Computed values

Substitutional P on the S site (P_S) (site 4 of 4) in monoclinic Cd2Zn3S4Se in Cm (1/12 substitution) was studied in DFT (PBE), where its substitution energy E_sub equals 2.15 eV. rhombohedral Sc4Zr3O12 in R-3 was studied in SevenNet-0+D3(BJ) (machine-learned potential), where its C44 equals 100.3 GPa and its Γ-point frequency of the computational cell's topmost phonon branch equals 717.4 cm⁻¹. Substitutional In on the Sc site (In_Sc) in rhombohedral ScZnAlO4 in R3m (1/4 substitution) was studied in SevenNet-0 (machine-learned potential), where its substitution energy E_sub equals 5.13 eV. an orthorhombic ZrCoH3(100) slab in Cmcm (film thickness 3.5 Å) was studied in DFT (PBE), where its surface energy equals 1.51 J/m². A (110)-oriented film of AlN (thickness ~11 Å, Sc replacing the outermost Al atoms) was studied in hybrid DFT (HSE06), where its electron affinity equals 1.70 eV. triclinic Mo2S3Se in P-1 was studied in MS2, where its calculated maximum bandgap in the neighbourhood of the Fermi energy equals 0.831 eV and its calculated E_gap (HOMO-LUMO) equals 0.831 eV. Measurements on Mo2S3Se (alloy, P63/mmc) find an optical gap of 1.79 eV (1 layer, photoluminescence). Within DFT (r2SCAN), substitutional Ag on the Zn site (Ag_Zn) (site 3 of 3) in monoclinic Mg2Zn3Te5 in Cm (1/9 substitution) (remark: doubtful: it includes the strain energy of another functional's geometry) is found to have a substitution energy E_sub of 1.52 eV. Within DFT (r2SCAN), a rhombohedral TiNbC2(11-20) slab in R-3m (film thickness 4.6 Å) is found to have a WF of 3.90 eV. trigonal Co3Ni2Cu in P-3m1 was studied in PET-OMat-S (machine-learned potential), where its G_VRH equals 87.26 GPa, its Young's modulus (Voigt–Reuss–Hill average) equals 224.6 GPa, its C11 equals 324.7 GPa, its C12 equals 114.3 GPa, its C13 equals 89.95 GPa and its C33 equals 345.1 GPa. A neutral Mg-on-Al antisite (Mg_Al) in rhombohedral MgInAlO4 in R3m (relative to the pure elements, supercell of 28 atoms) was studied in DFT-LDA (remark: doubtful: it includes the strain energy of another functional's geometry), where its formation energy E_f equals 3.47 eV. Within DFT-LDA, a rhombohedral CoFe(11-20) slab in R-3m (film thickness 7.6 Å) is found to have a magnetization M of 2.10 Bohr magnetons per atom. Within optB88-vdW, substitutional Ga on the Si site (Ga_Si) (10-fold site) in orthorhombic Ta5Si3 in Fmmm (1/12 substitution) is found to have a mean density of states in a window of roughly ±0.4 eV centred on E_F of 0.321 states/eV per atom. Within DFT-LDA, hexagonal TiS2 in P63/mmc is found to have a volume per atom of 17.6 Å^3/atom. Experiment gives TiS2 (C2/m) a volume of 39.12 Å³/atom (diffraction). hexagonal SnC in P63mc was studied in DFT-LDA, where its calculated maximum bandgap in the neighbourhood of the Fermi energy equals 0.912 eV and its calculated E_gap (HOMO-LUMO) equals 0.912 eV. A neutral missing Ba atom (v_Ba) (site 1 of 3) in hexagonal Ba4Nb2O9 in P63/m (30-atom supercell) was studied in DFT (PBEsol), where its average outward displacement of the defect's nearest neighbors equals 0.108 Å and its maximum host-atom displacement Δr_max equals 0.242 Å. Within DFT-LDA, a (0001)-oriented film of Al2O3 (thickness ~13 Å, In replacing the outermost Al atoms) is found to have an electron affinity of 2.81 eV. Within DFT (PBEsol), a rhombohedral PbCdSeTe(11-20) slab in R3m (film thickness 8.5 Å) is found to have a calculated band gap of 0.83 eV. Within DFT (PBE), hexagonal WTaC2 in P-6 is found to have a mean density of states in a window of roughly ±0.4 eV centred on E_F of 0.346 states/eV per atom. Within DFT (PBE), a (010)-oriented film of PtAuSn8 (slab thickness of about 12 Å, indexed in the ordered cell, Sn atoms nearest the surface replaced with Pb) is found to have a WF of 3.56 eV. Within DFT (PBEsol), substitutional Zr on the Ta site (Zr_Ta) in rhombohedral TaVC2 in R-3m (1/7 substitution) is found to have a lattice constant a of 3.058 Å, a lattice constant c of 14.80 Å, an average distance from the dopant site to its 6 nearest neighbors of 2.237 Å and a relative change in volume per atom of 1.001 %. Within DFT (PBEsol), substitutional Ni on the Co site (Ni_Co) (12-fold site) in orthorhombic VWCo2Si2 in Pmc21 (25% Ni substitution) is found to have a lattice constant a of 3.538 Å, a b-axis length of 6.831 Å, a lattice constant c of 5.969 Å, an average distance from the dopant site to its 12 nearest neighbors of 2.578 Å and a relative change in volume per atom of 0.417 %. Within DFT (PBE), substitutional vanadium on the Si site (site 3 of 3) in trigonal TaSiC2 in P3m1 (1/9 substitution) is found to have a mean density of states in a window of roughly ±0.4 eV centred on E_F of 0.314 states/eV per atom. Within DFT (r2SCAN), a hexagonal Ta2AsP(11-20) slab in P-6m2 (film thickness 10.0 Å) is found to have a surface energy of 2.39 J/m². A (101) film of Hf2Si (about 10 Å thick, with Ge for the outermost Si) was studied in DFT (PBE), where its mean density of states in a window of roughly ±0.2 eV centred on E_F equals 0.597 states/eV per atom.